With PBEsol, we obtain for lithium hexafluoromanganate(IV) (P3̄m1) (+1% equibiaxial strain in (0001)) a cell parameter a of 8.581 Å, a cell parameter along the c axis of 4.354 Å, a density of 3.280 g/cm³, an avg. NN distance rNN of 1.858 Å, a shortest bond length from Li to its first coordination sphere of 1.992 Å and a d_max from Li to its first coordination shell of 2.100 Å. As measured, unstrained Li2MnF6 (P-3m1) has a = 8.42, c = 4.59 Å (diffraction). Calculations on BiNbC₂ (P6₃mc) (at 1 GPa) with PBE+D3(BJ) yield a cell parameter a of 3.454 Å, a cell parameter along the c axis of 14.03 Å, a density of 7.466 g/cm³ and an avg. NN distance rNN of 2.117 Å. With PBE, we obtain for Na₂PtO₃ (Fddd) (-2% equibiaxial strain in (001)) a cell parameter a of 6.337 Å, a b of 8.889 Å, a cell parameter along the c axis of 19.27 Å, a density of 7.077 g/cm³, an avg. NN distance rNN of 2.142 Å and a shortest bond length from O to its first coordination sphere of 2.066 Å. In experiments on Na2PtO3 (Fddd), a = 6.282, b = 9.062, c = 18.838 Å (diffraction, on the paper's own axes). With PBE, we obtain for NiPtF₆ (R3̄) a cell parameter a of 5.073 Å, a cell parameter along the c axis of 13.72 Å, a density of 5.992 g/cm³ and an avg. NN distance rNN of 1.979 Å. When it is measured, a = 4.94, c = 13.69 Å (LiSbF6 type, powder) and the density is 6.35 g/cm³ (LiSbF6 type, powder).